First-principles data

HSE06 gives NbIrCo [P63/mmc] (+1.2% uniaxial strain along [11-20]) a V/N of 13.7 A^3/atom.

PET-OMat-S (machine-learned potential) gives scheelite-type barium molybdate(VI) ((001)-plane biaxial strain: -1.5%) a V/N of 17.2 A^3/atom. When unstrained BaMoO4 (I41/a) is measured, the volume is 16.67 Å³/atom (298 K, diffraction).

PET-OMat-S+D3(BJ) (machine-learned potential) predicts that C$_{4}$CuN$_{4}$Ni [Cmcm, orthorhombic] has a V/N of 14.8 A^3/atom.

rVV10 predicts that S$_{7}$SeV$_{4}$ [R3m, rhombohedral] has a V/N of 18.4 A^3/atom.

r²SCAN predicts that Ga$_{3}$InP$_{3}$Sb [P3m1, trigonal] has a V/N of 23.7 A^3/atom.

LDA predicts that chalcopyrite ZnGeAs2 [I-42d] (at 2 GPa) has a V/N of 21.1 A^3/atom. Experimentally, ZnGeAs2 (I-42d) at ambient pressure has a volume of 22.40 Å³/atom (diffraction).

r²SCAN predicts that gallium(III) arsenide has a V/N of 22.7 A^3/atom. As measured, it has a volume of 22.59 Å³/atom (diffraction).

r²SCAN predicts that CuInPd [C2/m, monoclinic] has a V/N of 15.7 A^3/atom.

LDA gives CsN$_{4}$RbV$_{2}$ [F$\bar{4}$3m, cubic] (-2% [110] uniaxial strain) a V/N of 17.2 A^3/atom.

PET-OMat-S (machine-learned potential) gives Ag$_{2}$GeTe$_{3}$ [Imm2, orthorhombic] a V/N of 32.3 A^3/atom.

LDA predicts that Al$_{4}$AsP$_{2}$Sb [Amm2, orthorhombic] ((001)-plane biaxial strain: +0.75%) has a V/N of 22.7 A^3/atom.

r2SCAN+D3(BJ)-ATM predicts that Li2InGaTe4 [I-4] has a V/N of 31.1 A^3/atom.

rVV10 gives AsSeCl [C2/m] (at 2 GPa) a V/N of 23.9 A^3/atom.

rigid-ion Morse (force field) predicts that calcium monoaluminate [P2$_{1}$/m, monoclinic] has a V/N of 10.2 A^3/atom. In experiments on CaAl2O4 (P21/c), the volume is 12.76 Å³/atom (diffraction).

HSE06 predicts that AsBr2SbSr4 [P2/m] has a V/N of 35.4 A^3/atom.

PET-MAD-S 1.6 (machine-learned potential) gives CMoW [P$\bar{3}$m1, trigonal] a V/N of 12.5 A^3/atom.

GGA-PBEsol predicts that Al$_{2}$KNaSi$_{2}$ [P4mm, tetragonal] has a V/N of 22.8 A^3/atom.

GGA-PBEsol gives CdSe$_{4}$Zn$_{3}$ [P$\bar{4}$m2, tetragonal] ((110)-plane biaxial strain: +1.5%) a V/N of 23.9 A^3/atom.

GGA-PBEsol predicts that Bi$_{2}$Ni [C2/m, monoclinic] (+2.4% [001] uniaxial strain) has a V/N of 23.2 A^3/atom.

rVV10 predicts that MoS$_{2}$Se$_{2}$W [P$\bar{6}$m2, hexagonal] has a V/N of 19.9 A^3/atom.

r2SCAN+D3(BJ) predicts that Hf2ZrS4Te2 [P3m1] (at 4 GPa) has a V/N of 22.8 A^3/atom.

r²SCAN gives LiCl [P63/mmc] a V/N of 19.6 A^3/atom. When LiCl (Fm-3m) is measured, the volume is 17.00 Å³/atom (diffraction).

HSEsol predicts that CaRuNiGa2 [I-4m2] has a V/N of 17.1 A^3/atom.

HSE06 predicts that CGe$_{6}$Si [R3m, rhombohedral] (-0.5% [0001] uniaxial strain) has a V/N of 19.7 A^3/atom.

PBEsol+D3(BJ) predicts that AgInSe$_{4}$Zn$_{2}$ [I$\bar{4}$2m, tetragonal] has a V/N of 24.6 A^3/atom.

GGA-PBEsol predicts that Au$_{3}$Ba$_{2}$ [R$\bar{3}$m, rhombohedral] has a V/N of 30.4 A^3/atom.

r²SCAN predicts that Rh$_{2}$SiSn$_{3}$ [Fmm2, orthorhombic] has a V/N of 18.3 A^3/atom.

r²SCAN gives Ge$_{2}$Mg$_{2}$N$_{3}$P [C2, monoclinic] a V/N of 13.8 A^3/atom.

PET-OMAD-S (machine-learned potential) predicts that tetragonal SiS2 [I-42d] has a V/N of 21.8 A^3/atom. In the lab, it shows a volume of 21.34 Å³/atom (diffraction).

PET-OMat-S (machine-learned potential) predicts that C$_{4}$GeHf$_{2}$Si$_{3}$ [R3m, rhombohedral] (at a pressure of 6 GPa) has a V/N of 14.0 A^3/atom.

HSEsol gives MgCdSn2P2As2 [P1] (+3% uniaxial strain along [100]) a V/N of 26.1 A^3/atom.

MACE-MPA-0 (machine-learned potential) predicts that Hg$_{2}$Mg$_{2}$Se$_{3}$Te [R3m, rhombohedral] ((11$\bar{2}$0)-plane biaxial strain: -1%) has a V/N of 30.5 A^3/atom.